First-principles data

formula  symmetry  system  method  mean atomic volume [Å3/atom]  experimental value
Ca4P2Se  I-42d  -  DFT-r2SCAN  24.1  -
Mn3BSb  Pm-3m  -  DFT-r2SCAN  14.8  -
AlTiSe3  C2/m  -  r²SCAN+rVV10  23.0  -
(KrF2)2·HF  Cm  -  r²SCAN+rVV10  15.5  -
PdZrF8  P21/c  -  r²SCAN+rVV10  11.7  -
Bi4Ni6O19  I23  -  DFT-r2SCAN  10.7  -
TaVMn2 intermetallic  Fm-3m  -  DFT-r2SCAN  12.9  -
BaAl2Sb2O7  R32  -  DFT-r2SCAN  17.2  -
zinc hafnium sulfide Zn3HfS5  Pnma  -  r²SCAN+rVV10  20.1  -
SrBiCoSbO6  P21  -  r²SCAN+U  12.9  -
titanium oxide TiO2  P42/n  -  DFT-r2SCAN  14.2  TiO2 (P42/mnm): volume = 10.39 Å³/atom (300 K, diffraction)
magnesium zirconium oxide Mg3ZrO5  C2/m  spin-unpolarized  DFT-r2SCAN  11.0  -
SiN2O7  P-1  -  r²SCAN+rVV10  12.6  -
NiSnTe3  P21/m  -  r²SCAN+rVV10  26.8  -
MoMn3Si2C2  P3m1  -  DFT-r2SCAN  11.2  -
strontium rhodium oxide Sr3RhO5  Pmc21  -  DFT-r2SCAN  16.1  -